{"formula": "Zn₂STe", "sg": "Cm", "xc": "DFT-HSE06", "calculated largest energy gap near the Fermi level [eV]": 1.236, "calculated gap between the highest occupied and lowest unoccupied levels [eV]": 1.236, "expt.": "ZnS0.5Te0.5 (alloy): band gap 2.36 eV"}
{"formula": "YCd₂BiO₆", "sg": "R3", "case": "titanium atom occupying a bismuth lattice site (TiBi), 1 out of 4", "xc": "DFT-r2SCAN", "calculated largest energy gap near the Fermi level [eV]": 1.504, "calculated gap between the highest occupied and lowest unoccupied levels [eV]": 0.000}
{"formula": "W₄MoS₇Se₃", "sg": "Cm", "case": "neutral antisite molybdenum on the tungsten sublattice (MoW) (site 2 of 4), 30-atom supercell", "xc": "HISS", "calculated largest energy gap near the Fermi level [eV]": 1.673, "calculated gap between the highest occupied and lowest unoccupied levels [eV]": 1.673}
{"formula": "BiTaO₄ (bismuth tantalate)", "sg": "P-1", "case": "iron atom occupying a tantalum lattice site (FeTa) (site 2 of 2), 12.5% Fe doping", "xc": "DFT-HSE06", "calculated largest energy gap near the Fermi level [eV]": 1.808, "calculated gap between the highest occupied and lowest unoccupied levels [eV]": 1.808, "M_tot per cell [Bohr magnetons]": 3, "highest spin magnetic moment among all atomic sites [Bohr magnetons]": 2.561, "expt.": "undoped BiTaO4 (P-1): band gap 3.06 eV (powder, UV-vis diffuse reflectance)"}
{"formula": "Ag₂ZnSnS₂Te₂", "sg": "Fmm2", "case": "neutral antisite tin on the tellurium sublattice (SnTe), 32-atom supercell", "xc": "DFT-HSE06", "calculated largest energy gap near the Fermi level [eV]": 0.479, "calculated gap between the highest occupied and lowest unoccupied levels [eV]": 0.479}
{"formula": "SrSn₂Te₃", "sg": "C2/m", "xc": "HISS", "calculated largest energy gap near the Fermi level [eV]": 1.279, "calculated gap between the highest occupied and lowest unoccupied levels [eV]": 1.279}
{"formula": "BeSiP2", "sg": "I-42d", "case": "Mg substituting for Be, 1 in 16", "xc": "r2SCANh", "calculated largest energy gap near the Fermi level [eV]": 1.964, "calculated gap between the highest occupied and lowest unoccupied levels [eV]": 1.964}
{"formula": "CaGa4O7", "sg": "C2/c", "case": "H substituting for O (site 3 of 4), 1 in 14", "xc": "MVS", "calculated largest energy gap near the Fermi level [eV]": 3.579, "calculated gap between the highest occupied and lowest unoccupied levels [eV]": 0.000}
{"formula": "chalcopyrite zinc germanium arsenide", "case": "lead atom occupying a germanium lattice site (PbGe), 1 out of 10", "xc": "DFT-HSE06", "calculated largest energy gap near the Fermi level [eV]": 0.827, "calculated gap between the highest occupied and lowest unoccupied levels [eV]": 0.827, "expt.": "undoped ZnGeAs2 (chalcopyrite, I-42d): band gap 1.15 eV (at Γ)"}
{"formula": "In2AlAs3", "sg": "P21", "case": "Fe substituting for Al, 1 in 4", "xc": "GW (G0W0 from r2SCAN)", "calculated largest energy gap near the Fermi level [eV]": 0.995, "calculated gap between the highest occupied and lowest unoccupied levels [eV]": 0.995}
{"formula": "Si2N2O", "sg": "Cmc21", "case": "Sb substituting for O, 8.33% Sb", "xc": "DFT-HSE06", "calculated largest energy gap near the Fermi level [eV]": 2.898, "calculated gap between the highest occupied and lowest unoccupied levels [eV]": 1.969, "M_tot per cell [Bohr magnetons]": 1, "highest spin magnetic moment among all atomic sites [Bohr magnetons]": 0.304}
{"formula": "SrBiFeTiO₆", "sg": "R3", "case": "fluorine atom occupying an oxygen lattice site (FO) (next to 1 Fe and 1 Ti), 1 out of 24", "xc": "DFT-HSE06", "remark": "not the ground state", "calculated largest energy gap near the Fermi level [eV]": 1.380, "calculated gap between the highest occupied and lowest unoccupied levels [eV]": 0.387, "M_tot per cell [Bohr magnetons]": 19, "highest spin magnetic moment among all atomic sites [Bohr magnetons]": 4.148}
{"formula": "Ti₃Si₅C₈", "sg": "Pm", "case": "neutral silicon monovacancy (VSi) (site 5 of 5), 32-atom supercell", "xc": "DFT-HSE06", "remark": "doubtful: the cell, or its vacuum, may be too small for this result", "calculated largest energy gap near the Fermi level [eV]": 1.308, "calculated gap between the highest occupied and lowest unoccupied levels [eV]": 1.308}
{"formula": "MgScCrS₄", "sg": "Imma", "xc": "B3LYP", "calculated largest energy gap near the Fermi level [eV]": 2.724, "calculated gap between the highest occupied and lowest unoccupied levels [eV]": 2.724, "highest spin magnetic moment among all atomic sites [Bohr magnetons]": 2.937}
{"formula": "Al₂S₃ (aluminum sulfide)", "sg": "I4₁md", "xc": "DFT-HSE06", "calculated largest energy gap near the Fermi level [eV]": 4.230, "calculated gap between the highest occupied and lowest unoccupied levels [eV]": 4.230, "expt.": "Al2S3 (α, P61): band gap 4.1 eV (300 K)"}
{"formula": "MgPb₃Sn₂Te₆", "sg": "P-1", "case": "neutral tellurium monovacancy (VTe) (next to 2 Mg, 3 Pb and 1 Sn), 36-atom supercell", "xc": "r2SCANh", "calculated largest energy gap near the Fermi level [eV]": 1.219, "calculated gap between the highest occupied and lowest unoccupied levels [eV]": 1.219}
{"formula": "InAl₄PAs₄", "sg": "Imm2", "xc": "SOGGA", "calculated largest energy gap near the Fermi level [eV]": 1.154, "calculated gap between the highest occupied and lowest unoccupied levels [eV]": 1.154}
{"formula": "kurgantaite (SrCaH₂B₅O₁₀Cl)", "xc": "SCAN0", "calculated largest energy gap near the Fermi level [eV]": 8.220, "calculated gap between the highest occupied and lowest unoccupied levels [eV]": 8.220}
{"formula": "BaAgBiS₃", "sg": "P2₁/m", "xc": "MS-B86bl", "calculated largest energy gap near the Fermi level [eV]": 1.269, "calculated gap between the highest occupied and lowest unoccupied levels [eV]": 1.269}
{"formula": "SiTe (silicon monotelluride)", "sg": "Cmc2₁", "case": "sulfur atom occupying a tellurium lattice site (STe), 12.5% S doping", "xc": "HSE12", "calculated largest energy gap near the Fermi level [eV]": 1.281, "calculated gap between the highest occupied and lowest unoccupied levels [eV]": 1.281, "expt.": "undoped SiTe (amorphous): optical gap 1.24 eV (mobility edge to mobility edge transition, pump-probe reflectivity)"}
{"formula": "β-cristobalite SiO2", "sg": "I-42d", "case": "Bi substituting for Si, 25% Bi", "xc": "mBJ", "calculated largest energy gap near the Fermi level [eV]": 4.070, "calculated gap between the highest occupied and lowest unoccupied levels [eV]": 1.919, "expt.": "undoped SiO2 (amorphous): band gap 8.9 eV (approximate)"}
{"formula": "MgCd₂ZnTe₄", "sg": "Pm", "xc": "DFT-HSE06", "calculated largest energy gap near the Fermi level [eV]": 1.887, "calculated gap between the highest occupied and lowest unoccupied levels [eV]": 1.887}
{"formula": "CsSiTe₃", "sg": "Cc", "xc": "r2SCAN+rVV10", "calculated largest energy gap near the Fermi level [eV]": 1.529, "calculated gap between the highest occupied and lowest unoccupied levels [eV]": 1.529}
{"formula": "BeCd4Se5", "sg": "I-4", "xc": "DFT-r2SCAN", "calculated largest energy gap near the Fermi level [eV]": 1.487, "calculated gap between the highest occupied and lowest unoccupied levels [eV]": 1.487}